Simulation summary

formula & symmetry & measured & method & volume [Å³/atom] \\
\hline
BiInO$_4$ (bismuth indium oxide) & #65 & - & DFT (r2SCAN) & 13.4 \\
Cs2ZnPb & Cmcm & - & DFT (r2SCAN) & 45.3 \\
Rb$_3$Ag$_2$CoF$_9$ (rubidium silver cobalt fluoride) & #12 & - & r2SCAN+U & 16.0 \\
AgF$_4$H$_2$ & #70 & - & r2SCAN+rVV10 & 10.8 \\
BaLaBr$_5$ (barium lanthanum bromide) & #15 & - & r2SCAN+rVV10 & 31.7 \\
PuIr$_4$B$_4$ (plutonium iridium boride) & #86 & - & DFT (r2SCAN) & 12.8 \\
Ag$_2$CdCl$_6$ (silver cadmium chloride) & #14 & - & r2SCAN+rVV10 & 23.9 \\
Fe$_2$RhBr$_8$ (iron rhodium bromide) & #8 & - & r2SCAN+U+rVV10 & 28.9 \\
YbAgSb (ytterbium silver antimonide) & #62 & volume = 24.57 Å³/atom (diffraction) & DFT (r2SCAN) & 24.3 \\
La6SbP3S2 & C2/m & - & r2SCAN+rVV10 & 28.0 \\
Cs$_2$MoS$_4$ (cesium molybdenum sulfide) & #62 & volume = 33.24 Å³/atom (diffraction) & r2SCAN+rVV10 & 32.7 \\
Ba-Cu-Au compound Ba$_3$CuAu$_2$ & #62 & - & DFT (r2SCAN) & 33.5 \\
AuO$_4$Sb & #65 & - & r2SCAN+rVV10 & 13.8 \\
Sr$_2$BeUS$_5$ (strontium beryllium uranium sulfide) & #36 & - & DFT (r2SCAN) & 23.5 \\
GdLiP$_2$S$_6$ & #2 & - & DFT (r2SCAN) & 22.4 \\
Y2FeCoSi2 & P-4m2 & - & DFT (r2SCAN) & 17.6 \\
Cu$_4$ZrSe$_4$ (copper zirconium selenide) & #121 & - & DFT (r2SCAN) & 20.8 \\
Mg4CoIn & Immm & - & DFT (r2SCAN) & 20.3 \\
Sc3Ag4Al4 & Immm & - & DFT (r2SCAN) & 18.4 \\
UPd2Al3 & P6/mmm & - & DFT (r2SCAN) & 17.7 \\
La-Ir-Sn compound La$_2$Ir$_2$Sn & #15 & - & DFT (r2SCAN) & 23.7 \\
Sc-Ir-Ga-Sn compound Sc$_3$IrGa$_3$Sn$_2$ & #189 & - & DFT (r2SCAN) & 19.6 \\
ordered Rb$_{0.5}$Na$_{0.5}$BF$_4$ & #166 & - & DFT (r2SCAN) & 12.8 \\
Ca2Mg3Pt2Sn & Cm & - & DFT (r2SCAN) & 22.5 \\
BiCaO$_6$SrY & #16 & - & DFT (r2SCAN) & 14.5 \\
Co-Al compound Co$_5$Al$_3$ & #65 & - & DFT (r2SCAN) & 11.4 \\
ClO$_4$PaTi & #12 & - & DFT (r2SCAN) & 16.8 \\
C$_{10}$H$_{10}$N$_{12}$NiO$_2$ & #14 & - & r2SCAN+rVV10 & 9.6 \\
Mn2RhO6 & P-31m & - & r2SCAN+U+rVV10 & 10.7 \\
Li$_4$Y$_3$ScS$_8$ (lithium yttrium scandium sulfide) & #166 & - & DFT (r2SCAN) & 19.8 \\
LaPtSb (lanthanum platinum antimonide) & #194 & - & r2SCAN+rVV10 & 25.1 \\
Y2Ag3BiS6 & C2/m & - & DFT (r2SCAN) & 21.7 \\